First-principles data

Task: estimate the r²SCAN result for CdZn3GeO6 (No. 160) (on the lattice of CdZn3SnO6).
Answer: calculated band gap 0.24 eV

Q: What does r²SCAN give for SiGe5 (No. 11)?
A: The energy of formation is 0.01 eV per atom.

Q: What does HSE06 give for ScGa2N3 (Amm2) (on the lattice of ScAl2N3)?
A: The mean distance to the nearest neighbour is 1.965 Å and the mean distance from the Ga site to its 5 nearest neighbours is 2.039 Å.

Task: estimate the PET-OMAD-S (machine-learned potential) result for V3Re4 (No. 148).
Answer: bulk modulus 288 GPa

Q: What does r²SCAN give for LaTiNO2 (No. 24) (+1% biaxial strain in the (001) plane) (remark: doubtful)?
A: The hole mass (harmonic mean over directions) is 0.956 m_e.

Task: estimate the rVV10 result for Pb4Sb6S13 (P1) (at 1 GPa).
Answer: volume 25.3 Å³ per atom
As measured, Pb4Sb6S13 (P1) at ambient pressure has a volume of 25.01 Å³/atom (diffraction).

Q: What does HSE06 give for Re2Pt2Se5Te3 (P3m1) (remark: doubtful: it includes the strain energy of another functional's geometry)?
A: The energy of formation is -0.16 eV per atom.

Task: estimate the r2SCAN+D3(BJ) result for C10H8N6 (No. 14).
Answer: calculated smallest direct gap 3.436 eV

Task: estimate the PBEsol result for Fe2CoGe (No. 123).
Answer: volume 11.3 Å³ per atom

Q: What does MACE-MPA-0 (machine-learned potential) give for Pb2Mo2NO5 (P4/mmm) (remark: without LO-TO splitting)?
A: The top optical phonon is 455 cm⁻¹.

Task: estimate the HSE06 result for MnGa2Al6 (P-62m) (P-62m order with 67% unlike pairs) (remark: not the ground state; doubtful).
Answer: density of states within about 0.4 eV of the Fermi level 0.251 states/eV per atom

Task: estimate the PBEsol result for Hf2CS (No. 194) (on the lattice of Hf2CSe).
Answer: density of states within about 0.2 eV of the Fermi level 0.180 states/eV per atom, shear modulus (Hill average) 114.5 GPa, Young's modulus (Hill average) 270.8 GPa, elastic constant C11 288.1 GPa, elastic constant C12 59.50 GPa and elastic constant C13 74.76 GPa